In₄AsPBi₂ in I4̄, No. 82 | DFT-HSE06 | V/N 32 A^3/atom
Ti₄InAlC₂ (titanium indium aluminum carbide) in P6̄m2, No. 187 | PET-MAD-S 1.6 (machine-learned potential) | V/N 14 A^3/atom
Ga₂CaSe₂Te₂ in C2, No. 5 | DFT-PBEsol | V/N 29 A^3/atom
LiAlO2 in I41/amd | BLYP | V/N 8 A^3/atom; vs experiment: LiAlO2 (P41212): volume = 10.52 Å³/atom (diffraction)
Zr3SiSe in Cmcm, +0.8% biaxial strain in the (001) plane | HISS | V/N 21 A^3/atom
AlN (aluminum nitride) in P4₂/mnm, No. 136, uniaxial [110] strain of -1.5% | DFT-PBEsol | V/N 11 A^3/atom; vs experiment: unstrained AlN (P63mc): volume = 10.43 Å³/atom (diffraction)
Ta8Ir in I4/mmm | DFT-HSE06 | V/N 17 A^3/atom
YIrNiP₂ (yttrium iridium nickel phosphide) in I4̄m2, No. 119 | DFT-PBEsol | V/N 15 A^3/atom
Ti₃STe₅ in P3m1, No. 156 | BEEF-vdW | V/N 28 A^3/atom
CaPbTi₂O₆ (calcium lead titanium oxide) in Pmm2, No. 25 | PET-OMat-S (machine-learned potential) | V/N 14 A^3/atom
MnFeZn4 in P4/mmm | HISS | V/N 15 A^3/atom
NaFeS₃ (sodium iron sulfide) in R3̄, No. 148 | DFT-HSE06 | V/N 19 A^3/atom